First-principles data

At the RPBE level, a (100)-oriented YFeNiSi2 surface (space group I-4m2, no. 119) (film thickness 3.8 Å) (remark: doubtful) shows a density of states within about 0.2 eV of the Fermi level of 0.859 states/eV per atom.
According to PBEsol, the (001) surface of Ta3N5 (space group Cmcm) (10.2 Å film) has a calculated band gap of 1.18 eV.
According to PBEsol, a neutral B vacancy (site 2 of 2) in beta-MoB2 (space group R-3m) (24-atom cell) has a density of states within about 0.4 eV of the Fermi level of 0.303 states/eV per atom.
At the PET-MAD-S 1.6 (machine-learned potential) level, Nb2AsP (space group Imm2, no. 44) (remark: without LO-TO splitting) shows a top optical phonon of 346 cm-1.
At the PBE level, a (001)-oriented TiGeSi surface (space group C2/c, no. 15) (film thickness 6.5 Å) shows a surface energy of 1.69 J/m2.
At the PBE+D3 level, a substitutional iodine impurity at the selenium site (I_Se) (site 2 of 3) in Ga4Se3S (space group P3m1, no. 156) (site fraction 1/12) (remark: doubtful: it includes the strain energy of another functional's geometry) shows a substitution energy of 1.00 eV.
At the r²SCAN+rVV10 level, chromite (FeCr2O4) shows a largest spin moment on one atom of 3.220 μB.
At the r2SCAN level, Ge3C (space group R3m, no. 160) shows a density of states within about 0.4 eV of the Fermi level of 0.109 states/eV per atom.
At the r2SCAN level, In (space group Im-3m) (remark: doubtful) shows a density of states within about 0.4 eV of the Fermi level of 0.505 states/eV per atom.
According to PBE, a (100)-oriented RuCoSi2 surface (space group P21, no. 4) (film thickness 13.8 Å) has a net moment of 0.08 μB/atom.
At the r²SCAN+D4 level, a (110)-oriented LiIn surface (space group Pm-3m, no. 221) (film thickness 14.2 Å) (remark: doubtful) shows a work function of 3.49 eV.
At the r2SCAN level, a neutral scandium-site vacancy (V_Sc) (site 1 of 2) in Sc3AlN4 (space group C2/m, no. 12) (calculated in a cell of 32 atoms) shows a mean outward shift of the defect site's first shell of neighbours of 0.138 Å and a largest shift of a host atom of 0.199 Å.
At the LDA level, a substitutional sulfur impurity at the selenium site (S_Se) (next to 1 Cd and 3 Zn) in CdZnSe2 (space group P3m1, no. 156) (site fraction 1/18) shows a lattice constant a of 4.061 Å, a lattice constant c of 6.739 Å, a mean distance from the doped site to its 4 nearest neighbours of 2.398 Å and a change in volume per atom of -0.785 %.
At the PBE0 level, a substitutional antimony impurity at the germanium site (Sb_Ge) (next to 1 Ge and 3 Si) in Sn3SiGe4 (space group P3m1, no. 156) (6.25% Sb substitution) shows a calculated gap between filled and empty levels of 0.000 eV.
At the PBE level, LiAg2Cu2Cl5 (space group Cm, no. 8) (remark: doubtful: the cell and its end members may not have kept one structure) shows an energy of mixing from Ag3Cu2Cl5 and Li3Cu2Cl5 in the C2/m structure of 4.648 meV/atom.
At the PBE+D3 level, a two-dimensional crystal of GeSSe (space group P3m1, no. 156) (layer number N = 1) (remark: doubtful) shows an electron affinity of 5.85 eV.
At the PBE0@PBE level, a (010)-oriented GaAl2P3 surface (space group Imm2, no. 44) (film thickness 5.8 Å) shows a calculated smallest direct gap of 2.104 eV.
According to PBE, TaNbMo2O8 (space group P-1, no. 2) has a density of states within about 0.4 eV of the Fermi level of 0.339 states/eV per atom, a spin polarisation near the Fermi level of 56.08 % and a largest spin moment on one atom of 2.244 μB.
At the HSE06@PBE level, the (10-10) surface of wurtzite CdTe (space group P63mc) (12.1 Å film) shows a calculated band gap of 1.83 eV. Experimentally, CdTe (P63mc) has a band gap of 1.47 eV (film, UV-Vis absorption).
According to LDA, the (100) surface of Cr3GeN (space group P-421m) (5.3 Å film) (remark: doubtful: it includes the strain energy of another functional's geometry) has a surface energy of 2.32 J/m2.
At the optB88-vdW level, a two-dimensional crystal of ScSbSeTe2 (space group R3m, no. 160) (layer number N = 1) (remark: doubtful) shows an electron affinity of 4.93 eV.
According to vdW-DF, a substitutional indium impurity at the titanium site (In_Ti) in hafnium titanate (space group Pmc21, no. 26) (site fraction 1/4) (remark: doubtful: it includes the strain energy of another functional's geometry) has a substitution energy of 7.28 eV.
According to PET-OMat-S (machine-learned potential), VNbN2 (space group Cmc21) has a volume of 9.9 Å³/atom.
At the LDA level, Cd7S5Se2 (space group R3m, no. 160) shows a calculated widest gap near the Fermi level of 0.271 eV and a calculated gap between filled and empty levels of 0.271 eV.